Computed values

Nb3B2 (niobium boride) (P4/mbm, #127) by r2SCAN meta-GGA => average volume per atom 12.7 Å³ per atom
intermetallic Zr2Ta2NbCo (C2/m, #12), +2% uniaxial strain along [001] by HSE06 hybrid DFT => calculated energy band gap 0.00 eV
Sr3CaO12 (C2), +1.8% shear strain between [010] and [001] by r2SCAN meta-GGA => calculated direct band gap 2.860 eV
intermetallic Ni3Ag (Pmm2, #25) by PBEsol+SOC => DOS within ~0.2 eV of EF 1.587 states/eV per atom, maximum spin magnetic moment on a single atom 0.583 μB, largest absolute orbital contribution to an atom's magnetic moment 0.062 μB
double perovskite Ba2MgMoO6 by EV93 => calculated energy band gap 2.40 eV [lab value: band gap 2.7 eV (powder, diffuse reflectance)]
V2CrS4Se2 (P3m1, #156), +2.25% biaxial strain in the (0001) plane, other dimensions held by r2SCAN-L => DOS within ~0.2 eV of EF 0.455 states/eV per atom, near-EF spin polarization -1.11 %, maximum spin magnetic moment on a single atom 2.195 μB
C17H22B10 (P-1, #2) by HSE06+D3(BJ) => calculated direct band gap 2.773 eV
intermetallic UIrGa5 (P4/mmm, #123) by DFT (PBEsol) => total magnetic moment per atom 0.00 Bohr magnetons per atom
intermetallic ZrZn2Ga (P63/mmc, #194) by r2SCAN meta-GGA => average volume per atom 16.8 Å³ per atom
Li2Ta2Se3S (P3m1, #156) by DFT-LDA => me* 0.45 m_0
BeCu2GeS4 (Fmm2) by B3PW91 => median photon energy hν for optical transitions 7.194 eV
In4BN2As3 (R3m, #160) by SCAN+rVV10 => calculated energy band gap 0.00 eV